Simulation summary

| Crystal | Symmetry | System | Theory | Remark | Result | experiment |
|---|---|---|---|---|---|---|
| Li4Ga4S3Se5 | P3m1 | - | optB86b-vdW | doubtful: it includes the strain energy of another functional's geometry | E_f -0.60 eV/atom | - |
| β-Si3N4 | P63/m | - | HSE06 | - | calculated minimum direct energy gap 5.934 eV | Si3N4 (cubic spinel, Fd-3m): band gap = 4.8 eV (powder, soft X-ray absorption and emission spectroscopy) |
| C₂Ru | Pmmn, no. 59 | - | PBE | - | ρ 7.047 g cm⁻³; mean distance to the closest neighbouring atom 1.699 angstrom; lattice constant a 2.542 angstrom; b-axis lattice constant 4.273 angstrom; c-axis lattice parameter 5.428 angstrom; C-site bond length averaged over the 3 nearest neighbours 1.463 angstrom | - |
| Se₄SnTi | P3m1, no. 156 | - | LDA | - | Hill-averaged shear modulus GH 18.61 GPa; VRH Young's modulus 47.63 GPa; C11 119.1 GPa; C12 31.59 GPa; C13 15.04 GPa; C33 32.11 GPa | - |
| Ag₃AuSn₄ | Pmma, no. 51 | - | r2SCAN+rVV10 | doubtful: it includes the strain energy of another functional's geometry | E_f 0.02 eV/atom | - |
| Ba₂O₆PaY | Fm3̄m, no. 225 | at 10 gigapascals | HSE06 | - | calculated minimum direct energy gap 5.754 eV | - |
| MoN₂Zr | Pnnm, no. 58 | - | WC | - | calculated Eg 0.00 eV | - |
| N₃NbTiV | Imm2, no. 44 | +4.5% (100) biaxial strain | LDA | - | mean density of states in a window of roughly ±0.2 eV centred on EF 0.585 states/eV per atom; energy difference ΔE with respect to the unstrained lattice 69.60 meV/atom; avg. in-plane stress (+ = tension) 24.99 GPa | - |
| MoSSe | P6̄m2, no. 187 | under uniaxial strain of -1.6% in the [11̄00] direction | HSE06@PBE | - | calculated Eg 1.21 eV | MoSSe (Janus 1H monolayer, P3m1): optical gap = 1.75 eV (monolayer, 77 K, photoluminescence) |
| CoFe₂Ni₂Pt₃ | Pmm2, no. 25 | - | AM05 | - | mean density of states in a window of roughly ±0.2 eV centred on EF 0.720 states/eV per atom; spin polarization ratio near the Fermi energy -47.60 %; largest atomic spin magnetic moment 3.037 μB | - |
| Cd2Hg2S3Se | P3m1 | +1% biaxial strain in the (10-10) plane | LDA | - | energy difference ΔE with respect to the unstrained lattice 1.121 meV/atom; avg. in-plane stress (+ = tension) 0.706 GPa | - |
| PbSn | R3̄m, no. 166 | initialized in the CuPt-type phase | PW91 | doubtful | mean magnitude of the group velocity on the Fermi surface 12.82 10⁵ m/s | - |